DFT results

Calculations on AuInSb2 (Cmmm, No. 65) with PET-OMAD-S (machine-learned potential) yield a Hill-averaged shear modulus GH of 9.69 GPa, a Young's modulus (Voigt–Reuss–Hill average) of 27.32 GPa, a Poisson's ratio (Voigt–Reuss–Hill average) of 0.410, a longitudinal sound velocity vl (polycrystalline) of 2.662 km s⁻¹, a transverse acoustic velocity vT in polycrystalline form of 1.039 km s⁻¹ and a Debye temperature derived from elastic moduli of 118.8 K.
With r2SCAN meta-GGA, we obtain for CdCu2SeSnTe3 (Cm, No. 8) (uniaxial [010] strain of +3%) a lattice parameter a of 8.703 Å, a cell length b of 8.972 Å, a c-axis lattice parameter of 7.353 Å, a theoretical density of 5.854 g/cc, a mean nearest-neighbour distance of 2.558 Å and a minimum first-shell coordination distance d_min of Se of 2.456 Å.
With PET-OMAD-S (machine-learned potential), we obtain for In2O3 (C2/m, No. 12) (uniaxial [100] strain of -3%) a cell volume per atom of 12 Å³ per atom. Experiment gives unstrained In2O3 (R-3c) a volume of 12.61 Å³/atom (diffraction).
With LMBJ, we obtain for AgF2Na (P21/m, No. 11) a calculated direct gap Eg,dir of 4.043 eV.
With r2SCAN meta-GGA, we obtain for CaSb4Sr (P-1, No. 2) (under biaxial strain of -0.5% in the (001) plane) a cell volume per atom of 31 Å³ per atom.
With HSE06 hybrid DFT, we obtain for ScTi2Al4 (I4/mmm) a minimum optical phonon frequency ω_min at the Γ point (imaginary modes negative) of 120.5 1/cm.
Calculations on AlC2Ta3 MAX phase (uniaxial [0001] strain of +1%) with r2SCAN meta-GGA yield a DOS near EF (about ±0.4 eV) of 0.164 states/eV per atom, a ΔE vs. the undeformed cell of 1.359 meV atom⁻¹ and an applied uniaxial stress (σ > 0 for tension) of 3.384 GPa.
Calculations on IrMo6Pt (P4/mmm, No. 123) with optB88-vdW yield a DOS near EF (about ±0.2 eV) of 0.937 states/eV per atom.
With GGA-PBEsol, we obtain for MgScSn2 (P4/mmm, No. 123) a formation energy of -0.5 eV per atom.
Calculations on Br2ClK3 (P-3m1, No. 164) (at p = 1 GPa) with r²SCAN+D4 (remark: without LO-TO splitting) yield a highest-frequency Γ mode without LO–TO splitting of 182 1/cm.
Calculations on Al3AsInSb3 (Cm, No. 8) (under biaxial strain of +2% in the (001) plane) with M06 yield a calculated direct gap Eg,dir of 1.272 eV.
With LDA (VWN), we obtain for HfMgNiPd (Cmm2, No. 35) a DOS near EF (about ±0.4 eV) of 0.606 states/eV per atom.